compound	space group	system	theory	remark	result	experimental value
YNbO4	P21	-	MACE-MPA-0 (machine-learned potential)	-	shear modulus (Hill average) 63.21 GPa; Young's modulus (Hill average) 163.0 GPa	-
D023-ZrGa₃	I4/mmm	(100) face, 10.0 Å thick film	WC	-	density of states within about 0.2 eV of the Fermi level 0.396 states/eV per atom	-
MnP-type PtGe	Pnma	-	SevenNet-l3i5 (machine-learned potential)	-	volume 17 Å³ per atom	volume 16.08 Å³/atom (diffraction)
B20 osmium monosilicide	-	(001) face, 7.1 Å thick film	revPBE	doubtful: it includes the strain energy of another functional's geometry	surface energy 2.5 J/m²	-
hcp Co	P63/mmc	(0001) surface, 18.1 Å film	GGA-PBE	-	magnetic moment 1.6 μB per atom	-
A-type Y2O3	P-3m1	neutral Y interstitial, 30-atom cell	GGA-PBE	doubtful	net spin moment of the cell 0.123 μB; largest spin moment on one atom 0.049 μB	-
trigonal ordered Cd₀.₅Zn₀.₅O	P3m1	(112̄0) face, 6.8 Å thick film	GGA-PBEsol	-	surface energy 0.7 J/m²	-
Si7C	P-43m	Li substituting for Si (next to 1 C), 1 in 28	r²SCAN	-	lattice constant a 5.161 Å; mean distance from the doped site to its nearest neighbour 2.025 Å; change in volume per atom -0.602 %	-